DFT results

Nb3TiC2Ge2 (P3m1); PBEsol; bulk modulus B 195 GPa
SrPbSSe (R3m); r2SCAN; bulk modulus B 51 GPa
Au3Cu (Pmmn); EAM (force field); bulk modulus B 199 GPa
Mn3Fe4Co (P2/m); MACE-MPA-0 (machine-learned potential); bulk modulus B 119 GPa
GaN (gallium(III) nitride) (P42/mnm); MACE-MPA-0 (machine-learned potential); bulk modulus B 137 GPa; vs experiment: GaN (wurtzite, P63mc): bulk modulus = 195 GPa
TaAg2 (Immm); PET-OMat-S (machine-learned potential); bulk modulus B 137 GPa
TiNiSn (titanium nickel tin) (F-43m), using the ZrNiSn cell parameters; PBEsol; bulk modulus B 85 GPa; vs experiment: unstrained TiNiSn (F-43m): bulk modulus = 124.9 GPa
MnPd2Ga (I4/mmm); MACE-MPA-0 (machine-learned potential); bulk modulus B 143 GPa
MgZn5Se6 (P3m1); PBEsol; bulk modulus B 62 GPa
GdCu2Ge2 (I4/mmm); PET-OMat-S (machine-learned potential); bulk modulus B 96 GPa
TlRuCrO6 (P312); SevenNet-0 (machine-learned potential); bulk modulus B 80 GPa
Ti3SnO (Pm-3m); SevenNet-0 (machine-learned potential); bulk modulus B 137 GPa
HfIr8 (I4/mmm); MACE-MPA-0 (machine-learned potential); bulk modulus B 343 GPa
NbNi4Co (F-43m); PET-OMat-S (machine-learned potential); bulk modulus B 210 GPa
Ti2Ag2CoCuAl2 (P-4m2); LDA; bulk modulus B 161 GPa
VRhTe (F-43m); PBEsol; bulk modulus B 136 GPa